compound & space group & case & functional & remark & result & measured \\
\hline
CdMgSTe & Pmm2 & -2.25% biaxial strain in the (100) plane & DFT (r2SCAN) & - & c lattice constant 5.926 Å; crystallographic density Dx 4.366 g/cm³; average nearest-neighbor distance 2.565 Å; d_min(S–first shell) 2.461 Å; distance from sulfur to the furthest atom in its first coordination sphere 2.591 Å & - \\
NiPdZn2As2 & P-4m2 & -0.75% uniaxial strain along [100] & DFT (r2SCAN) & - & c lattice constant 6.041 Å; crystallographic density Dx 7.683 g/cm³; average nearest-neighbor distance 2.447 Å; d_min(Ni–first shell) 2.408 Å; distance from nickel to the furthest atom in its first coordination sphere 2.444 Å & - \\
tetragonal BaO2 & I4/mmm & +1.5% uniaxial strain along [110] & hybrid DFT (HSE06) & doubtful: two programs disagree under PBEsol & c lattice constant 6.838 Å & unstrained BaO2 (tetragonal CaC2 type, I4/mmm): a = 3.815, c = 6.851 Å (298 K) \\
CaAuGa6 & P4/mmm & - & DFT-PBEsol & doubtful & c lattice constant 7.925 Å & - \\
ferroelectric lithium metatantalate & - & -1.6% biaxial strain in the (10-10) plane & DFT (r2SCAN) & - & c lattice constant 13.58 Å; crystallographic density Dx 7.622 g/cm³; average nearest-neighbor distance 1.923 Å; d_min(O–first shell) 1.901 Å; distance from oxygen to the furthest atom in its first coordination sphere 2.283 Å; strain perpendicular to the (10-10) plane 0.985 % & unstrained LiTaO3 (R3c): c = 13.784 Å (298 K); unstrained LiTaO3 (trigonal, R3c): density 7.451 g/cm³ (293 K) \\
GaBP2 & R3m & +3% uniaxial strain along [1-100] & r²SCAN+D3(BJ) & - & c lattice constant 17.48 Å; crystallographic density Dx 3.715 g/cm³; average nearest-neighbor distance 2.070 Å; d_min(P–first shell) 1.954 Å; distance from phosphorus to the furthest atom in its first coordination sphere 2.328 Å; strain averaged over the two transverse directions -0.484 % & - \\
TiNiSi4 & P4/mmm & -1.6% biaxial strain in the (100) plane & DFT (r2SCAN) & - & c lattice constant 6.794 Å; crystallographic density Dx 4.248 g/cm³; average nearest-neighbor distance 2.367 Å; d_min(Ni–first shell) 2.315 Å; distance from nickel to the furthest atom in its first coordination sphere 2.327 Å; strain perpendicular to the (100) plane 1.125 % & - \\
MgVI4 & R-3m & +1.2% uniaxial strain along [11-20] & r²SCAN+D3(BJ) & - & c lattice constant 40.84 Å; crystallographic density Dx 4.804 g/cm³; average nearest-neighbor distance 2.877 Å; d_min(Mg–first shell) 2.902 Å; distance from magnesium to the furthest atom in its first coordination sphere 2.921 Å; strain averaged over the two transverse directions -0.280 % & - \\
Sr2TiNbO6 & I4/m & +1% uniaxial strain along [110] & DFT (r2SCAN) & - & c lattice constant 7.948 Å; crystallographic density Dx 5.435 g/cm³; average nearest-neighbor distance 2.125 Å; d_min(Nb–first shell) 1.999 Å; distance from niobium to the furthest atom in its first coordination sphere 2.017 Å; strain averaged over the two transverse directions -0.206 % & - \\
Ag5Sn & R32 & +1.2% biaxial strain in the (10-10) plane & DFT (r2SCAN) & - & c lattice constant 14.64 Å; crystallographic density Dx 9.882 g/cm³; average nearest-neighbor distance 2.912 Å; d_min(Ag–first shell) 2.902 Å; distance from silver to the furthest atom in its first coordination sphere 2.987 Å; strain perpendicular to the (10-10) plane -1.295 % & - \\
Ba2LaNbO6 & I4/m & -1.6% uniaxial strain along [100] & hybrid DFT (HSE06) & - & c lattice constant 8.754 Å; crystallographic density Dx 6.277 g/cm³; average nearest-neighbor distance 2.180 Å; d_min(La–first shell) 2.375 Å; distance from lanthanum to the furthest atom in its first coordination sphere 2.378 Å; strain averaged over the two transverse directions 0.504 % & - \\
Na2HgO2 & I4/mmm & -1.5% uniaxial strain along [100] & DFT-PBEsol & - & c lattice constant 13.37 Å; crystallographic density Dx 6.058 g/cm³; average nearest-neighbor distance 2.130 Å; d_min(Na–first shell) 2.340 Å; distance from sodium to the furthest atom in its first coordination sphere 2.418 Å; strain averaged over the two transverse directions 0.248 % & unstrained Na2HgO2 (I4/mmm): a = 3.42, c = 13.32 Å (diffraction) \\
KB3S5 & P1 & +2.4% uniaxial strain along [010] & hybrid DFT (HSE06) & doubtful: two programs disagree under PBEsol & c lattice constant 6.333 Å & - \\
Cd3SbBr2Cl & Pm & - & hybrid DFT (HSE06) & doubtful: two programs disagree under PBEsol & c lattice constant 7.688 Å & - \\
Ca3MgCu2 & P4/mmm & +1% biaxial strain in the (100) plane & DFT (r2SCAN) & - & c lattice constant 12.00 Å; crystallographic density Dx 2.961 g/cm³; average nearest-neighbor distance 3.140 Å; d_min(Ca–first shell) 3.054 Å; distance from calcium to the furthest atom in its first coordination sphere 3.093 Å & - \\
tetragonal scheelite bismuth vanadium tetraoxide & - & -3% biaxial strain in the (110) plane & DFT (r2SCAN) & - & c lattice constant 11.27 Å; crystallographic density Dx 7.285 g/cm³; average nearest-neighbor distance 1.828 Å; d_min(V–first shell) 1.713 Å; distance from vanadium to the furthest atom in its first coordination sphere 1.726 Å; strain perpendicular to the (110) plane 3.022 % & unstrained BiVO4 (pucherite, Pbcn): density 6.57 g/cm³; unstrained BiVO4 (tetragonal scheelite type, I41/a): a = 5.147, c = 11.722 Å \\
Rh2PdZn3 & P4/mmm & +1% biaxial strain in the (100) plane & DFT (r2SCAN) & - & c lattice constant 9.067 Å; crystallographic density Dx 10.35 g/cm³; average nearest-neighbor distance 2.589 Å; d_min(Pd–first shell) 2.640 Å; distance from palladium to the furthest atom in its first coordination sphere 2.640 Å; strain perpendicular to the (100) plane -1.179 % & - \\
ZnS (zinc monosulfide) & P63mc & -0.5% uniaxial strain along [1-100] & hybrid DFT (HSE06) & - & c lattice constant 50.18 Å; crystallographic density Dx 4.061 g/cm³; average nearest-neighbor distance 2.345 Å; d_min(Zn–first shell) 2.345 Å; distance from zinc to the furthest atom in its first coordination sphere 2.352 Å; strain averaged over the two transverse directions 0.143 % & unstrained ZnS (16-layer polytype, P63mc): a = 3.82, c = 50.08 Å (diffraction); unstrained ZnS (wurtzite 2H, P63mc): density 4.09 g/cm³ (X-ray density) \\
SnFBr & C2/m & at 2 GPa & rVV10 & - & c lattice constant 7.569 Å; crystallographic density Dx 5.675 g/cm³; average nearest-neighbor distance 2.723 Å; d_min(Sn–first shell) 2.513 Å; distance from tin to the furthest atom in its first coordination sphere 2.513 Å & - \\
Hg2Zn5STe6 & R3m & - & DFT-PBEsol & doubtful & c lattice constant 74.33 Å & - \\
MoCdInF6 & P312 & - & DFT (r2SCAN) & doubtful: two programs disagree under PBEsol & c lattice constant 5.514 Å & - \\
Cd3Zn2S4Se & R3m & -0.5% uniaxial strain along [11-20] & hybrid DFT (HSE06) & - & c lattice constant 50.35 Å; crystallographic density Dx 4.710 g/cm³; average nearest-neighbor distance 2.449 Å; d_min(Zn–first shell) 2.339 Å; distance from zinc to the furthest atom in its first coordination sphere 2.443 Å; strain averaged over the two transverse directions 0.157 % & - \\
β-MoGe2 & I4/mmm & -2.4% uniaxial strain along [100] & DFT (r2SCAN) & - & c lattice constant 8.227 Å; crystallographic density Dx 8.995 g/cm³; average nearest-neighbor distance 2.666 Å; d_min(Ge–first shell) 2.659 Å; distance from germanium to the furthest atom in its first coordination sphere 2.784 Å; strain averaged over the two transverse directions 0.554 % & unstrained MoGe2 (β, I4/mmm): a = 3.313, c = 8.195 Å (X-ray diffraction); unstrained MoGe2 (β, MoSi2 type, I4/mmm): density 8.91 g/cm³ (X-ray) \\
MgAuCu2 & I4/mmm & - & DFT (r2SCAN) & doubtful: two programs disagree under PBEsol & c lattice constant 7.726 Å & - \\
GaAl3N4 & P-4m2 & +2% biaxial strain in the (100) plane & DFT (r2SCAN) & - & c lattice constant 8.963 Å; crystallographic density Dx 3.904 g/cm³; average nearest-neighbor distance 1.912 Å; d_min(Ga–first shell) 1.959 Å; distance from gallium to the furthest atom in its first coordination sphere 1.974 Å; strain perpendicular to the (100) plane -0.882 % & - \\
LiCuInAlTe4 & I-4 & +1% uniaxial strain along [110] & DFT (r2SCAN) & - & c lattice constant 12.44 Å; crystallographic density Dx 4.972 g/cm³; average nearest-neighbor distance 2.654 Å; d_min(Cu–first shell) 2.608 Å; distance from copper to the furthest atom in its first coordination sphere 2.618 Å; strain averaged over the two transverse directions -0.272 % & - \\
tetragonal potassium azide & - & -3% uniaxial strain along [100] & DFT (r2SCAN) & - & c lattice constant 7.078 Å; crystallographic density Dx 2.088 g/cm³; average nearest-neighbor distance 1.609 Å; d_min(N–first shell) 1.176 Å; distance from nitrogen to the furthest atom in its first coordination sphere 1.176 Å; strain averaged over the two transverse directions 0.932 % & unstrained KN3 (I4/mcm): density 2.038 g/cm³; unstrained KN3 (tetragonal, I4/mcm): a = 6.09, c = 7.056 Å (298 K) \\
ordered GaAs0.625Sb0.375 & R3m & - & DFT (r2SCAN) & doubtful: two programs disagree under PBEsol & c lattice constant 81.05 Å & - \\
Na2GeN2 & I4/mmm & +0.75% biaxial strain in the (100) plane & hybrid DFT (HSE06) & - & c lattice constant 12.59 Å; crystallographic density Dx 2.912 g/cm³; average nearest-neighbor distance 1.987 Å; d_min(Ge–first shell) 1.685 Å; distance from germanium to the furthest atom in its first coordination sphere 1.685 Å; strain perpendicular to the (100) plane -0.305 % & - \\
MgAg2SnSe4 & I-42m & +0.5% biaxial strain in the (100) plane & hybrid DFT (HSE06) & - & c lattice constant 12.54 Å; crystallographic density Dx 5.054 g/cm³; average nearest-neighbor distance 2.588 Å; d_min(Mg–first shell) 2.609 Å; distance from magnesium to the furthest atom in its first coordination sphere 2.609 Å; strain perpendicular to the (100) plane -0.723 % & - \\
BaSr4N2O2 & C2/m & - & DFT (r2SCAN) & doubtful: two programs disagree under PBEsol & c lattice constant 8.269 Å & - \\
NaLiTeO4 & I-4 & +1.6% uniaxial strain along [110] & hybrid DFT (HSE06) & doubtful: two programs disagree under PBEsol & c lattice constant 7.995 Å & - \\